formula, space group, system, theory, result, expt.
RbAlF4, No. 123, -, AFQMC on the volume (with the RPA's size correction and r2SCAN+rVV10's curve), AFQMC equilibrium volume 14.04 Å^3/atom; bulk modulus from auxiliary-field quantum Monte Carlo 63 GPa, volume 14.07 Å³/atom (diffraction)
Li2Fe5S8, No. 1, -, r²SCAN, V/N 20 Å^3/atom, -
Li3SbSe4, P-42m, -, HSE06, ΔHf -0.8 eV/atom, -
SrSc2O4, No. 63, -, PBE, magnetic moment per atom 0.0 μB/atom, -
MoCrB4, No. 166, ISPIN = 1, r²SCAN, V/N 9 Å^3/atom, -
HfSiO4, I41/amd, -, r2SCAN0, V/N 11 Å^3/atom, volume 10.73 Å³/atom (diffraction)
YNi5, No. 216, -, PBE, magnetic moment per atom 0.3 μB/atom, -
Na2VTeO6, P21/c, -, r²SCAN, computed band gap 0.5 eV, -
Mn3Cr3O8, No. 12, -, r2SCAN+U, computed direct gap Eg^dir 1.21 eV, -
Cs3Cr2Cl9, R3m, -, r²SCAN, highest magnetic moment on any atom 2.64 Bohr magnetons; Js 0.00 T; energy gain of the FM state over the most stable alternative spin configuration -2 meV per magnetic atom, -
Yb2InGe2, No. 127, -, PBEsol, "non-f band gap (PBEsol, valence from the Hubbard-I limit) 0.0 eV", -
Al2Se3, Cc, -, r²SCAN, computed band gap 2.5 eV, band gap 3.1 eV
LiSr2Mg, Fm-3m, -, r²SCAN, ρ 2.27 g cm⁻³; E_compound − E_competing phases 27 meV/atom; E_coh per atom 1.73 eV/atom; electronic density of states at the Fermi level N(EF) 1.02 per eV per atom, -
BaMgBe4N4, No. 124, -, "a learned potential, which relaxed it where DFT didn't", volume after relaxation with a machine-learning potential only 13.62 Å^3/atom; formation energy after relaxation with a machine-learned potential only -1.024 eV/atom; ML-potential energy above competing phases at the potential's own optimised structure 152 meV/atom, -
Ba3Ni2O4(PO4)2, No. 12, -, r2SCAN+U, ρ 4.87 g cm⁻³; E_compound − E_competing phases 177 meV/atom, -
MnSbS2Cl, Pnma, -, r2SCAN+rVV10, ρ 4.22 g cm⁻³; E_compound − E_competing phases -29 meV/atom; E_coh per atom 3.65 eV/atom, -
Na2Co3S4, No. 8, -, r²SCAN, magnetic moment per atom 0.3 μB/atom, -
Tl2ThCl6, No. 225, -, r²SCAN, V/N 32 Å^3/atom, -
ZrTi3Ni12, No. 194, -, r²SCAN, magnetic moment per atom 0.0 μB/atom, -
Bi2O3, No. 33, -, r²SCAN, magnetic moment per atom 0.0 μB/atom, -
Rh3P, No. 63, -, r²SCAN, magnetic moment per atom 0.0 μB/atom, -
Ni4Ga3Ge, No. 146, -, PBE, V/N 13 Å^3/atom, -
Na2FeO4, Fd-3m, -, r²SCAN, highest magnetic moment on any atom 1.22 Bohr magnetons; Js 0.00 T; energy gain of the FM state over the most stable alternative spin configuration -42 meV per magnetic atom, -
LaAuAl, No. 44, "wavelength: 633, thickness: 10", r²SCAN, C* 1; α_sol (flat surface) 44 %; visible light transmittance of a film 10 nm thick 25 %; hyperbolic window width ΔE 0.00 eV; polarization-dependent reflectance difference (633 nm) 3 points, -